Computed values

- LN-type ZnTiO₃: r2SCAN+U magnetic moment 0.00 μB/atom
- Rb₂WO₂F₄ in P1̄: HSE06 calculated least direct gap 5.84 eV, calculated band gap with spin-orbit coupling 5.77 eV
- InGaVO₄F in C2/m, temperature: 300: Boltzmann equation in PET-OMat, on a structure that the potential relaxed and DFT didn't mean lattice thermal conductivity at 300 K by the Boltzmann equation in a learned potential 7.90 W/(m K), lattice thermal conductivity in its best direction at 300 K by the Boltzmann equation in a learned potential 15.72 W/(m K), lattice thermal conductivity in its worst direction at 300 K by the Boltzmann equation in a learned potential 3.21 W/(m K), ratio of the best direction's lattice thermal conductivity to the worst's at 300 K by the Boltzmann equation in a learned potential 4.90, mean lattice thermal conductivity with one isotope of each element at 300 K by the Boltzmann equation in a learned potential 7.92 W/(m K), mean width of the phonons, as a share of their frequency, at 300 K by the Boltzmann equation in a learned potential 1.64 %
- SbSe in P2₁/m, temperature: 600, bands: hse06, carriers: electrons, doping: 19: AMSET without the carriers' screening of phonons (r2SCAN's bands fitted to HSE06's, with spin-orbit coupling) mobility of electrons at 600 K by AMSET 52 cm²/(V s), mobility of electrons at 600 K by AMSET along the second-best axis 12 cm²/(V s), share of polar phonons in the pure crystal's scattering of electrons at 600 K 93 %, rate at which polar phonons scatter electrons in the pure crystal at 600 K 115.7 per ps, mobility with 10¹⁹ electrons per cm³ at 600 K by AMSET 44 cm²/(V s), conductivity with 10¹⁹ electrons per cm³ at 600 K by AMSET 70 S/cm
- Er₂Cu₂In in P4/mbm: r²SCAN shear modulus 34 GPa, Young's modulus 90 GPa
- GeSiC2 in P3m1, carriers: holes: PBEsol, with the gap widened to HSE06's electronic permittivity with the gap widened to HSE06's 6.9, static permittivity with the gap widened to HSE06's 10.1
- ordered PtHg₀.₂Zn₀.₈ in Cmcm, (010)-oriented surface: r²SCAN work function 4.60 eV
- AuZn₂ in Pnma, wavelength: 633, thickness: 10: r2SCAN, for the best-conducting or the mean polarisation (remark: above a zero of ε1 at 7.31 eV that is too damped to count) energy of the lowest plasmon for the best-conducting or the mean polarisation 12.34 eV
- Pb6ZrO8 in I4/mmm: r²SCAN formation energy -1.68 eV/atom
- Ag₃BiO₃ in R3c, (101̄4)-oriented surface: r2SCAN+rVV10 surface energy 0.79 J/m2
- scheelite-type PbWO₄ in I4₁/a, temperature: 900, bands: hse06, carriers: electrons, doping: 19: perturbation theory (r2SCAN+U) electronic permittivity, as AMSET was given it 4.6
- W₂B in P4₂/mnm: r2SCAN, with independent particles film's extinction coefficient k at 365 nm 2.57, film's refractive index n at 365 nm 2.75
- tetragonal rutile SnO₂, temperature: 300: r²SCAN lattice thermal conductivity along c at 300 K by the Boltzmann equation in r2SCAN 59.81 W/(m K) [measured: thermal conductivity 98 W/(m K) (along c, 300 K)]
- Ba2Hg(BO3)2 in C2/m: r2SCAN0 calculated band gap 4.69 eV
- Hg₃V₂O₆ in P2₁/c: r²SCAN electronic permittivity by r2SCAN 6.84
- AsP₇ in P3m1: HSE06 calculated band gap 2.08 eV